First-principles data

PBE+D3(BJ) gives a (11-20) slab of Si3C in P3m1, no. 156 (6.8 Å slab) (remark: doubtful: it includes the strain energy of another functional's geometry) a surface energy σ of 0.97 J m⁻².

r2SCAN gives Pt2AgZn in P4/mmm a DOS near E_F (about ±0.2 eV) of 0.317 states/eV per atom and a Fermi velocity averaged over the Fermi surface of 9.794 10⁵ m/s.

LDA gives the neutral V_{O} defect in α-quartz GeO2 in P3_221, no. 154 (O-rich case, periodic cell with 27 atoms) (remark: doubtful: it includes the strain energy of another functional's geometry) an E_form of 3.69 eV.

HSE06@PBE gives the Ge_{Sn} defect in malayaite (SnCaSiO5) (1 of 4 replaced) a computed largest energy gap near the Fermi level of 4.963 eV and a computed energy separation between the highest filled and lowest empty states of 4.963 eV.

PBE0@PBE gives a (010) slab of BaNCSCl in P2_1/m, no. 11 (6.9 Å slab) an E_vac − E_CBM of 0.79 eV.

PBEsol gives the (11-20) surface of Si5CGe4 in R3m (5.6 Å film) a surface energy σ of 0.83 J m⁻².

r2SCAN gives a neutral O interstitial in CaAu5 in F-43m (24-atom cell, Ca-rich) an E_form of -0.49 eV.

PBE gives La2Pd4As3P in Amm2 a DOS near E_F (about ±0.4 eV) of 0.328 states/eV per atom.

PBE gives ordered Ta0.5Nb0.5Bi in Imm2, no. 44 a lattice parameter along the a axis of 3.802 Å, a b-axis lattice constant of 3.879 Å, a c of 12.59 Å, a theoretical density of 12.38 g/cm3, an average distance from each atom to its closest neighbor of 2.883 Å and a shortest interatomic contact of 2.882 Å.

LDA predicts that Nb4CN4 in I4/m has a computed energy gap of 0.00 eV.

r2SCAN predicts that CsCl in Pm-3m, no. 221 has an average volume per atom of 35.5 Å3/atom. When it is measured, the volume is 35.04 Å³/atom (diffraction).

PBE+D3(BJ) predicts that In2Si2O7 in C2/m, no. 12 (remark: doubtful: it includes the strain energy of another functional's geometry) has a formation energy from the elements of -2.24 eV per atom.